compound & space group & functional & volume [Å³ per atom] & measured \\
\hline
PdFeAc$_{2}$O$_{6}$ & C2/m & r2SCAN meta-GGA & 13 & - \\
IrO$_{3}$ & Cmcm & vdW-DF3-opt2 & 12 & - \\
SnBaO$_{2}$ & C2/c & r2SCAN meta-GGA & 19 & - \\
AlAgI$_{4}$ & Cmcm & r2SCAN+rVV10 & 36 & - \\
RhTe$_{6}$I$_{3}$ & R$\bar{3}$c & r2SCAN+D4 & 35 & - \\
ilmenite-type NiMnO3 & R-3 & r2SCAN+U & 9 & - \\
ullmannite (NiSbS) & - & r2SCAN meta-GGA & 17 & volume 16.95 Å³/atom (diffraction) \\
Al$_{2}$Ni & Fm$\bar{3}$m & DFT (PBEsol) & 15 & - \\
KLiSiF6 & P312 & r2SCAN+rVV10 & 13 & - \\
VAgCaO$_{4}$ & Cmcm & r2SCAN meta-GGA & 14 & VAgCaO4 (Pnma): volume 13.83 Å³/atom (diffraction) \\
TcLi$_{4}$O$_{5}$ & I4/m & HSE06 hybrid DFT & 9 & - \\
InCsTe$_{2}$ & I4/mcm & r2SCAN+rVV10 & 39 & InCsTe2 (C2/c): volume 42.56 Å³/atom (293 K, diffraction) \\
Li$_{2}$GePo$_{3}$ & Cmc2$_{1}$ & HSE06 hybrid DFT & 34 & - \\
Ag$_{2}$GeS$_{3}$ & Cmc2$_{1}$ & r2SCAN+rVV10 & 22 & volume 22.06 Å³/atom (diffraction) \\
FeN$_{4}$ & Fd$\bar{3}$m & r2SCAN meta-GGA & 35 & - \\
Ta$_{2}$Be$_{2}$MgN$_{4}$ & R$\bar{3}$m & r2SCAN+rVV10 & 9 & - \\
ScMgAgCl$_{6}$ & P312 & r2SCAN+rVV10 & 24 & - \\
Zr3CS2 & R-3m & DFT (PBEsol) & 16 & - \\
TaHS2 & P63/mmc & rev-vdW-DF2 & 15 & - \\
CaFe2O4-type Ho$_{2}$BaO$_{4}$ & - & r2SCAN meta-GGA & 15 & - \\
PaPtP & I41md & r2SCAN meta-GGA & 19 & - \\
Na2TiO3 & R-3 & r2SCAN meta-GGA & 11 & - \\
WV & P4/nmm & r2SCAN meta-GGA & 15 & - \\
Sc$_{7}$CoCl$_{12}$ & R$\bar{3}$ & r2SCAN+rVV10 & 23 & - \\